SiC7 [#215], (001) biaxial strain, ε = -1%; DFT-PBE; lowest optical phonon frequency at Γ (imaginary shown as negative) 526.4 cm^-1; one-third of the trace of the high-frequency dielectric tensor 6.483
yttrium orthoaluminate (YAlO3) [#167], (0001) biaxial strain, ε = -2%; DFT-PBE; lattice parameter a 5.193 Å; cell length c 12.87 Å; mass density 5.433 g/cm3; mean NN distance 1.949 Å; shortest Y–neighbor distance in the first coordination shell 2.221 Å; d_max from Y to its first coordination shell 2.221 Å [expt.: unstrained YAlO3 (Pnma): density 5.37 g/cm³ (298 K, Ce-activated)]
Zn3Cd3C2Te2 [#35]; PET-MAD-S 1.6 (machine-learned potential); E_form 0.36 eV atom⁻¹
Sb4SeS5 [P21/m]; vdW-DF-cx; harmonic mean of the directional hole effective masses 1.071 mₑ
Cu2LaSi2 [#139], [110] axis strained uniaxially by +3%; DFT-PBE; calculated VBM–CBM gap 0.00 eV [expt.: unstrained Cu2LaSi2 (ThCr2Si2 type, I4/mmm): band gap 0 eV (a metal, no gap)]
ZrTi3Si4 [P21/m], +1.5% uniaxial strain along [010]; DFT-r2SCAN; mean atomic volume 15.6 Å^3/atom
ZnHg2Te3 [#5]; revPBE; calculated Eg (direct) 0.832 eV
manganese nickel nitride (Mn3NiN) [#123], [110] axis strained uniaxially by +1%; DFT-PBEsol (remark: doubtful); average Poisson strain -0.324 %
AlGaAs2 [#156]; DFT-r2SCAN; E_form -0.54 eV atom⁻¹
α-Ga2O3 [R-3c], +4.5% shear strain between [0001] and [1-100]; DFT-PBEsol; mean NN distance 1.921 Å; shortest Ga–neighbor distance in the first coordination shell 1.915 Å; d_max from Ga to its first coordination shell 2.133 Å
Ti2Na2Sb2O [#139], (001) biaxial strain, ε = -2.4%; DFT-PBE; mean atomic volume 20.3 Å^3/atom [expt.: unstrained Ti2Na2Sb2O (I4/mmm): volume 20.40 Å³/atom (diffraction)]
GaIn2Sb3 [#44]; DFT-r2SCAN (remark: without LO-TO splitting); maximum zone-center phonon frequency (no LO-TO splitting) 206 cm^-1
Ni6FeMn [#123]; PET-OMat-S (machine-learned potential); B0 170 GPa
Al2Ga [#139]; PBE+D3; mean atomic volume 16.5 Å^3/atom
ZrHfSi4 [#22]; PET-OMat-S (machine-learned potential); E_form -0.51 eV atom⁻¹
AlMo2 [#225]; WC; mean atomic volume 17.2 Å^3/atom